Calculated properties

| compound | space group | system | functional | remark | highest zone-center phonon [cm-1] | expt. |
|---|---|---|---|---|---|---|
| L12 PdCu3 | #221 | -1% biaxial strain in the (001) plane | MEAM (force field) | without LO-TO splitting | 217 | - |
| rock-salt CsBr | - | - | GGA-PBE | without LO-TO splitting | 67 | CsBr (Pm-3m): highest zone-centre phonon 76.39 cm⁻¹ (measured phonon dispersion) |
| ordered AlAs0.25Sb0.75 | #160 | +2% biaxial strain in the (0001) plane | GGA-PBEsol | without LO-TO splitting | 347 | - |
| InGa5N2As4 | #6 | - | PET-OMAD-S (machine-learned potential) | without LO-TO splitting | 513 | - |